BSi2As (I-42d, tetragonal), 3 GPa / r²SCAN / volume: 15.8 Å³/atom
TiNbRu4Al2 (P4/mmm) / GAM / density of states within about 0.2 eV of the Fermi level: 0.708 states/eV per atom
Au4Ag3 (I4/mmm, tetragonal) / r²SCAN+SOC / density of states within about 0.2 eV of the Fermi level: 0.290 states/eV per atom
Pb4SSe2Te (Pmm2) / mBJ / hole mass (harmonic mean over directions): 0.194 m_e
RbGdIn2I6 (R3, rhombohedral) / PBEsol / elastic constant C33: 11.06 GPa / elastic constant C44: 4.29 GPa / largest spin moment on one atom: 6.924 μB / Poisson's ratio (Hill average): 0.410 / longitudinal speed of sound in a polycrystal: 1.771 km/s / transverse speed of sound in a polycrystal: 0.693 km/s
Ac4Se3STe2 (Cm, monoclinic), +1% [010] uniaxial strain / HSE06 / computed band gap: 2.68 eV
CrAlH6 (R-3) / PBEsol / mean electron effective mass: 0.91 m_e
NbPt3 (Pm-3m, cubic) / LDA / volume: 15.1 Å³/atom; vs measured: NbPt3 (P21/m): volume = 15.35 Å³/atom (diffraction)